VCl3 (space group R-3c); r2SCAN+U+rVV10; E_f: -1.4 eV atom⁻¹; vs lab value: VCl3 (R-3): formation enthalpy -137 kcal/mol (298 K)
MnO3V (space group Im-3, No. 204); r²SCAN; E_f: -2.4 eV atom⁻¹
Ag2MoO4 (space group Fd-3m, No. 227); r²SCAN; E_f: -1.3 eV atom⁻¹; vs lab value: formation enthalpy -840.9 kJ/mol
Ni4As3P5 (space group R3); PBEsol; E_f: -0.4 eV atom⁻¹
Al6Ca2Th (space group P6/mmm, No. 191); r²SCAN; E_f: -0.3 eV atom⁻¹
B5CSc2Ti2 (space group R-3m, No. 166); r²SCAN; E_f: -0.9 eV atom⁻¹
Cs2Li3CrTe4 (space group P21/m); r²SCAN; E_f: -1.0 eV atom⁻¹
Hf3O12Sc4 (space group P-1, No. 2); r²SCAN; E_f: -3.8 eV atom⁻¹